Calculations on the (11-20) facet of GaAl3O6 (space group R-3, No. 148) (7.3 Å slab) with PBE0@PBE yield an E_vac − E_CBM of 3.44 eV.

Calculations on the (110) facet of α-tin (6.9 Å layer with hydrogen surface passivation) with DFT-LDA yield an E_vac − E_CBM of 3.59 eV.

Calculations on a 2D sheet of orthorhombic germanium selenide (3-layer slab) with DFT-LDA yield an E_vac − E_CBM of 3.91 eV. Experimentally, GeSe (Pnma) has an electron affinity of 4.27 eV (ionisation energy less the band gap).

With PBEsol+D3, we obtain for the (100) facet of Cd5Se2Te3 (space group I-4m2, No. 119) (4.5 Å slab) an E_vac − E_CBM of 3.46 eV.